[r2SCAN] HfTiNb6 (Cmmm), Ta substituting for Nb (next to 2 Hf, 10 Nb and 2 Ti), 1 in 24: density of states within about 0.4 eV of the Fermi level = 1.447 states/eV per atom
[RS-DDH] Sr3Sc4O9 (R3): calculated widest gap near the Fermi level = 5.789 eV, calculated gap between filled and empty levels = 5.789 eV
[PBEsol] MoRuCoAl9 (P1), neutral Al vacancy (site 4 of 5), 36-atom cell: mean outward shift of the defect site's first shell of neighbours = -0.064 Å, largest shift of a host atom = 0.287 Å
[r2SCAN+rVV10] Al2GaInSb4 (I-4), substitutional Pb on the In site, 1/5 substitution (remark: doubtful): substitution energy = 1.2 eV
[MS-B86bl] AuCo3Sb12 (R-3): density of states within about 0.4 eV of the Fermi level = 0.426 states/eV per atom
[HSE06] (100) PbSbO2I surface (Cmcm), 5.7 Å slab: calculated band gap = 2.4 eV [measured: bulk PbSbO2I (alloy, I4/mmm): band gap = 2.48 eV (UV/Vis diffuse reflectance)]
[HSE06] (10-11) AgPt2Mg6 surface (P-3m1), 10.8 Å slab: work function = 3.7 eV
[PET-MAD-S 1.6 (machine-learned potential)] CuRu4Ti5 (P4/m): energy of formation = -0.7 eV per atom
[MACE-MPA-0 (machine-learned potential)] (100) Cu2NiSi surface (I-4m2), 5.4 Å slab: surface energy = 1.6 J/m²
[HSE06] (11-20) NiMg2O3 surface (P-3m1), 8.9 Å slab: mean distance to the nearest neighbour = 2.018 Å, distance between the film's outermost nuclei = 7.355 Å, shortest distance between two atoms = 1.982 Å
[PET-OMat-S (machine-learned potential)] Ba4Si2Te5S3 (P1): bulk modulus = 22 GPa
[rVV10] ordered Zr0.6Ti0.4S2 (C2/m), 2D sheet, N = 2 layers: ionization potential = 6.3 eV
[PBEsol] AgPdO3 (Cmmm), substitutional C on the O site (3-fold site), 1/18 substitution: density of states within about 0.4 eV of the Fermi level = 0.356 states/eV per atom
[TM] (100) ordered In2S1.5Se1.5 surface (C2), 19.6 Å slab: calculated band gap = 0.6 eV
[HSE03] Li3PrSb2 (P-3m1): calculated band gap = 0.0 eV
[r2SCAN+D3(BJ)] Sn2CdI6 (C2/m): energy of formation = -0.8 eV per atom